formula; symmetry; system; experimental value; method; result
NbMn4Cd; F-43m; -; -; rSCAN; "DOS within ~0.2 eV of EF 0.509 states/eV per atom; spin polarization around the Fermi energy 5.20 %; maximum local spin moment 3.707 μ_B"
cotunnite hafnium oxide; -; uniaxial strain ε = -1% along [010]; unstrained HfO2 (monoclinic, P21/c): smallest direct gap 5.61 eV (powder, 300 K, diffuse reflectance); HSEsol; computed lowest direct band-gap energy E_dir 4.764 eV